Calculated properties

- hexagonal Sc5GaN6 in P-6m2, No. 187: HSE06 calculated Eg 2.10 eV
- alpha-silicon nitride, (11-20)-plane biaxial strain: -1%: GFN1-xTB (tight binding) (remark: doubtful) orientationally averaged effective hole mass (harmonic average) 2.400 m0
- rhombohedral V2Nb2CaO11 in R-3m, No. 166: PBE+U V/N 15.0 Å³ per atom
- trigonal NaKSi7 in P3m1, No. 156: r²SCAN+SOC N(E) within ~0.2 eV of EF 0.185 states/eV per atom
- tetragonal MnNb2O6 (manganese niobate) in P4_2/mnm, No. 136, +0.8% [110] uniaxial strain: CHGNet 0.3.0 (machine-learned potential) E_strained − E_unstrained 0.453 meV/atom, stress along the uniaxial loading direction (positive for tension) 1.521 GPa
- monoclinic GaScN2 in P2/m, No. 10, at the lattice parameters of ScInN2: r2SCAN orientationally averaged effective hole mass (harmonic average) 0.769 m0
- trigonal AlGa2PAs2 in P3m1, No. 156: PBE E_f -0.42 eV atom⁻¹
- monoclinic Al2GeSiO7 in Cm, No. 8, -2.25% biaxial (001) strain at constant perpendicular cell length: PBEsol mean nearest-neighbour distance 1.694 Å, minimum first-shell coordination distance d_min of Si 1.584 Å, maximum first-shell Si–neighbour separation r_max 1.678 Å
- LiF (lithium fluoride), -0.8% [001] uniaxial strain: r²SCAN+D4 V/N 7.8 Å³ per atom; vs experimental value: unstrained LiF (Fm-3m): volume 8.17 Å³/atom (diffraction)
- cubic GaAg in Pm-3m, No. 221, at the lattice parameters of IrGa: WC N(E) within ~0.2 eV of EF 0.329 states/eV per atom, average vF 10.08 10⁵ m/s
- CdZn2S2Te in P3m1, +1% biaxial strain in the (11-20) plane: PBEsol lattice parameter a 4.065 Å, lattice constant c 20.34 Å, D_calc 5.011 g/cm^3, mean nearest-neighbour distance 2.438 Å, minimum first-shell coordination distance d_min of Cd 2.515 Å, maximum first-shell Cd–neighbour separation r_max 2.765 Å
- orthorhombic Na5RbS6 in Amm2, No. 38: PET-MAD-S 1.6 (machine-learned potential) V/N 24.5 Å³ per atom
- CaPd5 in P6/mmm, +0.8% biaxial strain in the (0001) plane: PBEsol V/N 17.7 Å³ per atom; vs experimental value: unstrained CaPd5 (P6/mmm): volume 16.15 Å³/atom (diffraction)
- trigonal Al4TeSe2S in P3m1, No. 156: SevenNet-l3i5+D3(BJ) (machine-learned potential) V/N 25.7 Å³ per atom
- trigonal Mg2CaSb2 in P-3m1, No. 164: LAK (remark: doubtful: it includes the strain energy of another functional's geometry) E_f -0.71 eV atom⁻¹
- trigonal Sn3CGe2 in P3m1, No. 156: PBE (remark: doubtful) N(E) within ~0.2 eV of EF 0.126 states/eV per atom
- rhombohedral SnTiZn2O6 in R3, No. 146, +1.5% [0001] uniaxial strain: PBEsol average strain perpendicular to the loading direction -0.398 %
- NiCuAl3 in P3m1: PBEsol V/N 14.0 Å³ per atom
- zinc-blende ZnSe in F-43m, +1.2% biaxial strain in the (001) plane: GW (G₀W₀@PBEsol) calculated smallest valence-to-conduction band gap at the same k-point 2.195 eV; vs experimental value: unstrained ZnSe (zincblende, F-43m): band gap 2.67 eV
- 6H-silicon carbide in P6_3mc, No. 186, +1% [11-20] uniaxial strain: PBE V/N 10.6 Å³ per atom; vs experimental value: unstrained SiC (6-layer polytype, P63mc): volume 10.36 Å³/atom (diffraction)
- 4H-germanium in P6_3/mmc, No. 194, (10-10)-plane biaxial strain: +0.75%: MACE-MPA-0 (machine-learned potential) softest optical mode frequency at q = 0 (negative if unstable) 57.91 cm-1
- tetragonal B2NAs in P-4m2, No. 115: PBE lattice parameter a 2.998 Å, lattice constant c 4.306 Å, D_calc 4.743 g/cm^3, mean nearest-neighbour distance 1.788 Å, minimum first-shell coordination distance d_min of N 1.721 Å, maximum first-shell N–neighbour separation r_max 1.721 Å
- orthorhombic InBr (indium(I) bromide) in Cmcm, No. 63, -1% [100] uniaxial strain: rev-vdW-DF2 V/N 32.1 Å³ per atom; vs experimental value: unstrained InBr (Cmcm): volume 32.67 Å³/atom (diffraction)
- orthorhombic Co5La in Cccm, No. 66: LDA (remark: doubtful) total magnetic moment per atom 0.94 μB per atom; vs experimental value: Co5La (CaCu5 type, P6/mmm): saturation moment per atom 1.18 μB (4.2 K)
- trigonal Al2InN3 in P3m1, No. 156: r2SCAN calculated smallest valence-to-conduction band gap at the same k-point 1.591 eV
- β-Y2Si2O7 in C2/m, +3% biaxial strain in the (001) plane: HSE06@PBE calculated smallest valence-to-conduction band gap at the same k-point 6.355 eV
- trigonal InBNP in P3m1, No. 156: r²SCAN+D3(BJ)-ATM E_f -0.26 eV atom⁻¹
- rhombohedral Ir3WO8 in R-3, No. 148, (0001)-plane biaxial strain: -1.2%: PBE calculated Eg 0.00 eV
- tetragonal NiPt2Ru in P4/mmm, No. 123, -3.6% [110] uniaxial strain: PET-OMAD-S (machine-learned potential) (remark: without LO-TO splitting) maximum zone-center phonon frequency (no LO-TO splitting) 240 cm-1
- tetragonal Al2NbTi in P4/mmm, No. 123: PET-OMat-S (machine-learned potential) GH 57.38 GPa, Young's modulus (Voigt–Reuss–Hill average) 149.2 GPa, second-order elastic constant C11 246.1 GPa, second-order elastic constant C12 46.43 GPa, second-order elastic constant C13 94.00 GPa, second-order elastic constant C33 162.5 GPa
- GeSb2Se4, nanosheet: LDA (remark: doubtful: it includes the strain energy of another functional's geometry) E_f -0.17 eV atom⁻¹
- Co3O2F4 in Pmn21: PBE (remark: not the ground state) total magnetic moment per atom 0.77 μB per atom